the gas-phase ligand exchange HfI4 + Si2H6 → HfHI3 + SiH3SiH2I by transition-state theory with Eckart tunneling on r²SCAN-D4//ωB97X-D3(BJ) (remark: not checked against measurements) => log10 of the rate constant in cm³ molecule⁻¹ s⁻¹ (100 °C, high-pressure limit) -28.2, log10 of the rate constant in cm³ molecule⁻¹ s⁻¹ (200 °C, high-pressure limit) -25.3, log10 of the rate constant in cm³ molecule⁻¹ s⁻¹ (300 °C, high-pressure limit) -23.4, log10 of the rate constant in cm³ molecule⁻¹ s⁻¹ (400 °C, high-pressure limit) -22.0
dissociative attachment process e + SF3Br → Br + SF3⁻ in the gas phase by r²SCAN-D4//ωB97X-D3(BJ) (remark: not checked against measurements) => thermochemical threshold energy at 0 K -0.85 eV
Au (Fm-3m) by r²SCAN + SOC (remark: not checked against measurements) => product ρλ of resistivity and mean free path (constant mean free path) 8.55 ×10⁻¹⁶ Ω m²
InGaZnO4 (P2/m), Li on Zn's site next to N on O's site, with its cations ordered, in its lowest form at each charge by hybrid DFT (HSE06) (remark: its two charges lie on unlike sites or axes; not checked against measurements) => transition level above valence band (+3/-1) 1.31 eV, pressure coefficient of the transition level's height above the valence band (+3/-1) -23 meV/GPa, pressure coefficient of the transition level's depth below the conduction band (+3/-1) 47 meV/GPa
gaseous InMe(OtBu), name: (tert-butoxo)(methyl)indium by binary-encounter-Bethe (BEB) theory on Hartree-Fock orbitals with an ωB97M-V threshold (remark: not checked against measurements) => peak total electron-impact ionization cross section 19.2 Å², electron energy at the peak of the ionization cross section 78 eV
clean Co(0001) surface, reaction Hf(NMe2)4 → C8H23HfN4* + H* (by C-H scission; Hf(NMe2)4 = tetrakis(dimethylamido)hafnium) at a full inhibitor layer of (dimethylamino)trimethylsilane (bound by SiMe3(NMe2) → SiC5H14N* + ½ H2; 2.0 per nm²), less one molecule per cell,, 1.47 nm² supercell, gas pressure 10 Pa by transition-state theory on r²SCAN+rVV10 (remark: not checked against measurements; an unconfirmed saddle; with estimated vibrations) => Arrhenius activation energy of the reaction from the adsorbed state (250 °C) 0.60 eV, log10 of the prefactor of the reaction from the adsorbed state in s⁻¹ (250 °C) 9.9, log10 of the rate constant of the reaction from the adsorbed state in s⁻¹ (250 °C) 4.1, log10 of the reverse rate constant in s⁻¹ (250 °C) -1.8, log10 of the reaction probability per collision (250 °C) -4.9
2H-MoSe2, Ru_{i} center by hybrid DFT (HSE06) (remark: a lower state may be missing; less sure for a partly filled d or f shell; this method missed its lab check) => transition level above valence band (0/-1) 0.96 eV, transition level below conduction band (0/-1) 0.45 eV
SnO2 (P42/mnm) with As on 4.17% of the Sn sites (1.1×10²¹ cm⁻³), periodic array of neutral dopants, at the undoped r2SCAN lattice, no spin-orbit coupling by HSE06 on r²SCAN geometries (remark: not checked against measurements) => Fermi level above the conduction band edge (undoped host with as many electrons in rigid bands) 1.317 eV, density of states at the Fermi level (undoped host with as many electrons in rigid bands) 1.7e+21 per eV per cm³
alpha-quartz SiO2 (P3221, No. 154), Se_{O} center, charge +1, spin 1/2, about C1 symmetry, nucleus: O with 2 Si at 1.62 to 1.63 Å, 3.25 Å from the atom with the most spin by hybrid DFT (HSE06) => principal ¹⁷O hyperfine value (smallest in size) -7.11 MHz, principal ¹⁷O hyperfine value (middle in size) -7.15 MHz, principal ¹⁷O hyperfine value (largest in size) -15.4 MHz, core-polarization part of the isotropic ¹⁷O hyperfine coupling 1.94 MHz
first intermediate in the cleavage of the Ge–O bond of the GeO2 cluster model GeCl(OH)2-OGeH3 by HF in aqueous solution, 3 further explicit waters, etchant at 1 mol/L, associative path; at this point: adduct by B3LYP-D4/C-PCM => Ge-O distance (bond to the leaving group) 1.793 Å, Ge-F distance (new bond) 1.850 Å, angle between the new bond and the bond to the leaving group 92 degrees
unimolecular gas-phase decomposition of Ir(C2H4)2 to Ir(C2H4) + C2H4 by r²SCAN-D4//ωB97X-D3(BJ) (remark: not checked against measurements) => bond dissociation energy at 0 K 2.46 eV
the reaction AlH(CH3)2I* → AlH(CH3)I* + CH3* on Al-terminated θ-CuAl2(001) by harmonic transition-state theory on rev-vdW-DF2 (remark: this method missed its lab check on barriers) => log10 of the forward rate constant in s⁻¹ (200 °C) 5.0, log10 of the forward rate constant in s⁻¹ (300 °C) 6.1, log10 of the forward rate constant in s⁻¹ (400 °C) 6.9, log10 of the backward rate constant in s⁻¹ (300 °C, per site at unit coverages) 4.3
L10 ZnPt by DFT (r2SCAN) (remark: not checked against measurements) => ballistic conductance per area (across the (001) plane) 0.856 ×10¹⁵ S/m², ballistic conductance per area (across the (100) plane) 0.659 ×10¹⁵ S/m², ballistic conductance per area (across the (110) plane) 0.606 ×10¹⁵ S/m², ballistic conductance per area (across the (101) plane) 0.718 ×10¹⁵ S/m², ballistic conductance per area (across the (111) plane) 0.675 ×10¹⁵ S/m², ballistic conductance per area (mean over all planes) 0.702 ×10¹⁵ S/m²
calcium nickel silicide CaNi2Si (P63/mmc, No. 194) by DFT (r2SCAN) => lattice constant a 3.9624 Å, lattice constant c 9.8338 Å [measured: a = 4.004, c = 9.886 Å]
gaseous Ta(iPr)F4, name: tetrafluoro(isopropyl)tantalum by binary-encounter-Bethe (BEB) theory on Hartree-Fock orbitals with an ωB97M-V threshold (remark: not checked against measurements; Hartree-Fock's electronic state may differ from DFT's) => total electron-impact ionization cross section at 100 eV 14.2 Å², total electron-impact ionization cross section at 200 eV 12.4 Å², total electron-impact ionization cross section at 500 eV 7.88 Å², total electron-impact ionization cross section at 1000 eV 4.94 Å²
gaseous MoI4, name: molybdenum tetraiodide by r²SCAN-D4//ωB97X-D3(BJ) (remark: not checked against measurements; probably a little low, as the bonds to iodine come out too short) => vertical electron affinity 2.21 eV, anion vertical detachment energy 3.06 eV
gas-phase reaction Mg(NH2)2 → Mg(NH2) + NH2 by PBE0-D3(BJ) => Mg-N distance to the leaving ligand in the reactant 1.887 Å, total Wiberg-Mayer bond order to the leaving ligand 0.43, relaxed force constant of the bond that breaks 275 N/m, Bader charge on the leaving ligand in the reactant -0.85 e, electronic dissociation energy to unrelaxed fragments 344 kJ/mol
monoclinic ZrO2 (P21/c, No. 14), V_{O}-V_{O}, charge +1, spin 1/2, on the O site with 4 Zr at a mean 2.21 Å and the O site with 3 Zr at a mean 2.09 Å, about C1 symmetry, nucleus: Zr with 7 O at 2.05 to 2.28 Å, 6.3 Å from the atom with the most spin by hybrid DFT (HSE06) (remark: not checked against measurements; the sign means little, as η is near 1) => quadrupole coupling eQVzz/h of ⁹¹Zr 27.1 MHz, field-gradient asymmetry η 0.98
gas-phase dissociative electron attachment e⁻ + SiH3(NEt2) → SiH2(NEt2)⁻ + H by ωB97M-V//ωB97X-D3(BJ) (remark: not checked against measurements) => thermochemical threshold energy at 0 K 2.61 eV
gaseous RuMeF3, name: trifluoro(methyl)ruthenium by B2GP-PLYP-D3(BJ)//ωB97X-D3(BJ) (remark: a ground state's spin is unsure) => electronic energy of the singlet relative to the triplet 0.10 eV
zircon-type HfSiO4, V_{Si} center, charge +1, spin 3/2, about Cs symmetry, nucleus: Si with 4 O at 1.63 Å, 3.69 Å from the atom with the most spin by PBEsol on HSE06 geometries (remark: this charge is never the stable one; a lower, rearranged state exists; the state is in doubt; the ground state is unsure) => net spin on the atom (in its Voronoi cell) 0.011 electrons
unimolecular gas-phase decomposition of ZrO(OH)2 to ZrO(OH) + OH by ωB97M-V//ωB97X-D3(BJ) (remark: not checked against measurements) => bond dissociation energy at 0 K 5.31 eV
[PbCl(H2O)3]⁺(aq) = [PbCl(OH)(H2O)2](aq) + H⁺(aq) by PBE0-D3(BJ)/SMD//B3LYP-D4 with no outer waters and a literature proton hydration energy (remark: the same calculation in ωB97M-V/SMD missed its lab check; the method's mean absolute error on like measurements is 4.1 log units) => pKa at 25 °C 9.4
In-Ga-Zn oxide (amorphous, 2:1:1 metal atomic ratio), In atom (bonded to 6 O; 3.94 Å from the defect) at an O vacancy holding two H (charge 0; as two H on metals; the missing O was bonded to 4 In; nearest metals In at 1.9 Å, In at 2.4 Å, In at 2.6 Å, In at 3.5 Å and In at 3.6 Å) by DFT (r2SCAN) (remark: such values missed their lab check, which had only other elements; a learned potential made the glass; includes a lasting rearrangement of the glass) => quadrupole coupling C_Q of ¹¹⁵In -155 MHz, field-gradient asymmetry η 0.44
RuOF* → RuO* + F* on Ru(0001) precovered with 23.6 B/nm², simulation cell of 1.02 nm² in the surface plane by r²SCAN+rVV10//rev-vdW-DF2 (remark: the same calculation in rev-vdW-DF2 missed its lab check on clean surfaces' barriers; the layer has a lower arrangement that the search missed; the surface itself rearranges; the search may have missed a lower arrangement of the layer; only an estimate, as no saddle converged) => energy of the transition state less that on the clean surface, both relative to the gas -2.43 eV
Rh atom occupying an Ni site in amorphous Ni60Nb40, site average by DFT (r2SCAN) (remark: a learned potential made the glass) => Bader charge of Rh -1.04 e, Bader volume of Rh 17.4 Å³, magnetic moment of Rh 0.0 μB, distance from Rh to its nearest atom 2.43 Å
a-Ga2O3, O atom (bonded to 3 Ga; 3.80 Å from the defect) at an O vacancy (charge 0; the missing O was bonded to 3 Ga; nearest metals Ga at 1.4 Å, Ga at 1.5 Å, Ga at 2.3 Å, Ga at 3.2 Å and Ga at 3.6 Å) by LAK on r²SCAN geometries (remark: such values missed their lab check; a learned potential made the glass) => quadrupole coupling C_Q of ¹⁷O 5.04 MHz
HfF4 on NH2/OH/NH-terminated amorphous Si2N2O (1.7/3.4/3.4 groups per nm²), molecular adsorption, coverage 0.85 nm⁻² by r²SCAN+rVV10 (remark: one small patch, and a learned potential made the glass; the surface is metastable, as it has a lower form) => shortest bond from adsorbate Hf to surface N 2.41 Å, shortest hydrogen bond (O-H···F, from the surface's H to the acceptor) 1.80 Å, largest change in Hf-F bond length on adsorption 0.096 Å
polar orthorhombic (Pca21) ZrO2 with Mg on 3.12% of the cation sites and compensating vacancies on 1.56% of the O sites, (111) film at +3% biaxial strain, one quasi-random Zr31MgO63 cell, uniform polarization reversal with the polar and spacer layers swapping roles by DFT-PBEsol (remark: not checked against measurements; the polar phase is strongly distorted) => switching barrier 18.4 meV per formula unit, energy of the reversed state relative to the start, with the dopants left in place 11.5 meV per formula unit, spontaneous polarization (half the charge switched along c) 36.6 μC/cm²
reaction Ti(N(CH3)2)2* + H* → Ti(N(CH3)2)* + HN(CH3)2* on N/Ti-terminated TiN(100) by RPBE//rev-vdW-DF2 (remark: this method puts whole depositions too far uphill) => reaction energy (each species adsorbed separately) 0.94 eV
clean InN(11-20), reaction Ge (adatom) + In (top layer) → Ge (top layer) + In (adatom) (an adatom's exchange into the top layer), 1.40 nm² cell by RPBE//r²SCAN+rVV10 (remark: not checked against measurements) => activation barrier 0.64 eV, reverse barrier (from an intermediate) 1.97 eV
gas-phase electron-impact dissociative ionization LuBr2 + e⁻ → Br⁺ + LuBr + 2e⁻ by ωB97M-V//ωB97X-D3(BJ) (remark: not checked against measurements) => thermochemical threshold energy at 0 K 15.35 eV